DFT results

Crystal; Space group; System; Method; Remark; Result; experimental value
HfZrTi2N4; P2/m; -; PET-MAD-S 1.6 (machine-learned potential); -; "G_H 143.6 GPa; Hill-averaged Young's modulus 356.8 GPa; ν_H 0.243; longitudinal wave speed c_L in a polycrystal 7.199 km s⁻¹; transverse sound velocity v_t of the polycrystalline aggregate 4.196 km s⁻¹; θ_D from the mean sound velocity 628.3 K"; -
copper indium selenide; P-4m2; -; PET-MAD-S 1.6 (machine-learned potential); -; "G_H 21.26 GPa; Hill-averaged Young's modulus 56.93 GPa; C11 96.50 GPa; C12 30.99 GPa; C13 50.12 GPa; C33 73.96 GPa"; "CuInSe2 (I-42d): shear modulus 21.81 GPa (polycrystal, 295 K, from pulse-echo speeds of sound); CuInSe2 (chalcopyrite, I-42d): Young's modulus 68.8 GPa (ultrasound)"
LiTlCl4; C2/m; -; LDA; -; "G_H 12.19 GPa; Hill-averaged Young's modulus 31.27 GPa; ν_H 0.282"; -
SnGeO4; P-42_1m; 2:2 superlattice; rigid-ion Morse (force field); -; "G_H 139.3 GPa; Hill-averaged Young's modulus 351.1 GPa; ν_H 0.260; longitudinal wave speed c_L in a polycrystal 8.040 km s⁻¹; transverse sound velocity v_t of the polycrystalline aggregate 4.577 km s⁻¹; θ_D from the mean sound velocity 688.9 K"; -
Ta2WTi; P4/mmm; -; PET-OMat-S (machine-learned potential); -; "G_H 39.61 GPa; Hill-averaged Young's modulus 110.3 GPa; C11 251.9 GPa; C12 143.9 GPa; C13 134.4 GPa; C33 216.7 GPa"; -
Nb2CoIrSi2; P-4m2; 1:1 superlattice; PET-OMat-S (machine-learned potential); -; "G_H 92.10 GPa; Hill-averaged Young's modulus 237.1 GPa; ν_H 0.287; longitudinal wave speed c_L in a polycrystal 6.075 km s⁻¹; transverse sound velocity v_t of the polycrystalline aggregate 3.320 km s⁻¹; θ_D from the mean sound velocity 434.4 K"; -
HfSnPb; Amm2; 1:1 superlattice; PET-MAD-S 1.6 (machine-learned potential); -; "G_H 24.88 GPa; Hill-averaged Young's modulus 67.52 GPa; maximum zone-centre phonon frequency ω_max of the modelled cell 147.0 cm⁻¹; ν_H 0.357; longitudinal wave speed c_L in a polycrystal 3.093 km s⁻¹; transverse sound velocity v_t of the polycrystalline aggregate 1.458 km s⁻¹"; -
HfZrNb4N2; P2_1/m; 2:2 superlattice; PET-OMAD-S (machine-learned potential); -; "G_H 56.58 GPa; Hill-averaged Young's modulus 153.4 GPa; ν_H 0.355; longitudinal wave speed c_L in a polycrystal 5.188 km s⁻¹; transverse sound velocity v_t of the polycrystalline aggregate 2.457 km s⁻¹; θ_D from the mean sound velocity 335.0 K"; -
PdPtIn3Ga; Cmme; 1:1 superlattice; PET-MAD-S 1.6 (machine-learned potential); -; "G_H 18.05 GPa; Hill-averaged Young's modulus 50.71 GPa; maximum zone-centre phonon frequency ω_max of the modelled cell 191.5 cm⁻¹; ν_H 0.405; longitudinal wave speed c_L in a polycrystal 3.453 km s⁻¹; transverse sound velocity v_t of the polycrystalline aggregate 1.381 km s⁻¹"; -
Mn3Fe3Co2; Pmm2; 1:1 superlattice; MEAM (force field); -; "G_H 52.47 GPa; Hill-averaged Young's modulus 143.4 GPa; maximum zone-centre phonon frequency ω_max of the modelled cell 278.2 cm⁻¹; ν_H 0.366; longitudinal wave speed c_L in a polycrystal 5.575 km s⁻¹; transverse sound velocity v_t of the polycrystalline aggregate 2.563 km s⁻¹"; -
Ti6TeS; C2/m; 2:2 superlattice; PET-OMAD-S (machine-learned potential); -; "G_H 49.31 GPa; Hill-averaged Young's modulus 130.8 GPa; ν_H 0.327; longitudinal wave speed c_L in a polycrystal 5.810 km s⁻¹; transverse sound velocity v_t of the polycrystalline aggregate 2.947 km s⁻¹; θ_D from the mean sound velocity 387.6 K"; -
Ta3Nb3Zn2; R32; 1:1 superlattice; SevenNet-0 (machine-learned potential); -; "G_H 34.28 GPa; Hill-averaged Young's modulus 96.47 GPa; maximum zone-centre phonon frequency ω_max of the modelled cell 219.4 cm⁻¹; ν_H 0.407; longitudinal wave speed c_L in a polycrystal 4.366 km s⁻¹; transverse sound velocity v_t of the polycrystalline aggregate 1.730 km s⁻¹"; -
TaNbIr6; P-3m1; 2 + 2 superlattice; PET-OMat-S (machine-learned potential); -; "G_H 168.9 GPa; Hill-averaged Young's modulus 428.9 GPa; ν_H 0.270; longitudinal wave speed c_L in a polycrystal 5.234 km s⁻¹; transverse sound velocity v_t of the polycrystalline aggregate 2.938 km s⁻¹; θ_D from the mean sound velocity 393.5 K"; -
V4MoWMnFe; Pm; 2:2 superlattice; SevenNet-0 (machine-learned potential); -; "G_H 20.61 GPa; Hill-averaged Young's modulus 59.96 GPa; ν_H 0.455; longitudinal wave speed c_L in a polycrystal 5.153 km s⁻¹; transverse sound velocity v_t of the polycrystalline aggregate 1.486 km s⁻¹; θ_D from the mean sound velocity 213.4 K"; -
Ni6CuAu; P2/m; 1:1 superlattice; MACE-MPA-0 (machine-learned potential); -; "G_H 74.71 GPa; Hill-averaged Young's modulus 196.2 GPa; ν_H 0.313; longitudinal wave speed c_L in a polycrystal 5.093 km s⁻¹; transverse sound velocity v_t of the polycrystalline aggregate 2.655 km s⁻¹; θ_D from the mean sound velocity 386.3 K"; -
Ca4Pt4ZnCd; Pmmn; 2:2 superlattice; PET-OMAD-S (machine-learned potential); -; "G_H 32.68 GPa; Hill-averaged Young's modulus 86.68 GPa; ν_H 0.326; longitudinal wave speed c_L in a polycrystal 3.791 km s⁻¹; transverse sound velocity v_t of the polycrystalline aggregate 1.926 km s⁻¹; θ_D from the mean sound velocity 232.6 K"; -
BiInAsP; P3m1; 3 + 3 superlattice; PET-OMAD-S (machine-learned potential); -; "G_H 23.56 GPa; Hill-averaged Young's modulus 63.46 GPa; ν_H 0.347; longitudinal wave speed c_L in a polycrystal 3.635 km s⁻¹; transverse sound velocity v_t of the polycrystalline aggregate 1.759 km s⁻¹; θ_D from the mean sound velocity 205.7 K"; -
Ti2Pt; I4/mmm; -; EAM (force field); -; "G_H 29.05 GPa; Hill-averaged Young's modulus 81.80 GPa; C11 154.7 GPa; C12 139.2 GPa; C13 149.0 GPa; C33 158.1 GPa"; -
Ru2SiGe; Fm-3m; 1:1 superlattice; PET-MAD-S 1.6 (machine-learned potential); -; "G_H 120.6 GPa; Hill-averaged Young's modulus 305.1 GPa; ν_H 0.265; longitudinal wave speed c_L in a polycrystal 6.244 km s⁻¹; transverse sound velocity v_t of the polycrystalline aggregate 3.529 km s⁻¹; θ_D from the mean sound velocity 497.2 K"; -
ZnAs2; I4122; -; PET-MAD-S 1.6+D3(BJ) (machine-learned potential); -; "G_H 31.98 GPa; Hill-averaged Young's modulus 79.64 GPa; C11 70.53 GPa; C12 43.37 GPa; C13 34.67 GPa; C33 105.8 GPa"; -
HfZrAg2Sn4; P4mm; -; PET-OMat-S (machine-learned potential); -; "G_H 38.34 GPa; Hill-averaged Young's modulus 100.0 GPa; C11 124.6 GPa; C12 75.61 GPa; C13 65.04 GPa; C33 110.1 GPa"; -
Pt2B; Pnnm; -; MACE-MPA-0 (machine-learned potential); -; "G_H 50.62 GPa; Hill-averaged Young's modulus 141.5 GPa; maximum zone-centre phonon frequency ω_max of the modelled cell 558.0 cm⁻¹; ν_H 0.398; longitudinal wave speed c_L in a polycrystal 4.239 km s⁻¹; transverse sound velocity v_t of the polycrystalline aggregate 1.748 km s⁻¹"; -
TaTiSi; P4/nbm; 2:2 superlattice; PET-MAD-S 1.6 (machine-learned potential); -; "G_H 97.35 GPa; Hill-averaged Young's modulus 240.3 GPa; ν_H 0.234; longitudinal wave speed c_L in a polycrystal 5.574 km s⁻¹; transverse sound velocity v_t of the polycrystalline aggregate 3.284 km s⁻¹; θ_D from the mean sound velocity 432.2 K"; -
InBiTeSe; R-3m; 2:2 superlattice; PET-OMAD-S+D3(BJ) (machine-learned potential); doubtful: it relaxed to a cell whose proportions differ from the given one's by over 8%; "G_H 17.15 GPa; Hill-averaged Young's modulus 45.49 GPa; C11 76.89 GPa; C12 31.48 GPa; C13 39.90 GPa; C33 40.90 GPa"; -
ZnHgAs2P2; C2; 1:1 superlattice; PET-OMAD-S (machine-learned potential); -; "G_H 24.16 GPa; Hill-averaged Young's modulus 62.25 GPa; maximum zone-centre phonon frequency ω_max of the modelled cell 364.5 cm⁻¹; ν_H 0.288; longitudinal wave speed c_L in a polycrystal 3.623 km s⁻¹; transverse sound velocity v_t of the polycrystalline aggregate 1.975 km s⁻¹"; -
AgGa3P2Se2; P-4m2; -; PET-MAD-S 1.6 (machine-learned potential); -; "G_H 28.05 GPa; Hill-averaged Young's modulus 73.45 GPa; C11 115.1 GPa; C12 25.36 GPa; C13 49.02 GPa; C33 101.7 GPa"; -
Zr2PtCo3Ge4; P-4m2; -; MACE-MPA-0 (machine-learned potential); -; "G_H 43.65 GPa; Hill-averaged Young's modulus 120.8 GPa; C11 209.7 GPa; C12 138.8 GPa; C13 158.4 GPa; C33 231.2 GPa"; -
SrNiPdGaSi; P4/nmm; 1:1 superlattice; SevenNet-0 (machine-learned potential); -; "G_H 18.89 GPa; Hill-averaged Young's modulus 52.86 GPa; C11 112.0 GPa; C12 64.15 GPa; C13 80.66 GPa; C33 121.8 GPa"; -
TiRhCu4; F-43m; -; HSE; -; "G_H 28.97 GPa; Hill-averaged Young's modulus 82.18 GPa; C11 260.6 GPa; C12 120.5 GPa; C44 14.50 GPa; ν_H 0.418"; -
RhSnS; P2_1/c; -; MACE-MPA-0 (machine-learned potential); -; "G_H 55.19 GPa; Hill-averaged Young's modulus 143.4 GPa; ν_H 0.299; longitudinal wave speed c_L in a polycrystal 5.124 km s⁻¹; transverse sound velocity v_t of the polycrystalline aggregate 2.742 km s⁻¹; θ_D from the mean sound velocity 340.9 K"; -
TaNbMn2Ni4; P4/nmm; 2 + 2 superlattice; PET-OMat-S (machine-learned potential); -; "G_H 75.70 GPa; Hill-averaged Young's modulus 188.0 GPa; ν_H 0.242; longitudinal wave speed c_L in a polycrystal 4.694 km s⁻¹; transverse sound velocity v_t of the polycrystalline aggregate 2.739 km s⁻¹; θ_D from the mean sound velocity 387.4 K"; -
Ta4VWMn2; P4/mmm; 1:1 superlattice; SevenNet-0 (machine-learned potential); -; "G_H 39.63 GPa; Hill-averaged Young's modulus 112.3 GPa; C11 316.6 GPa; C12 182.9 GPa; C13 187.7 GPa; C33 286.3 GPa"; -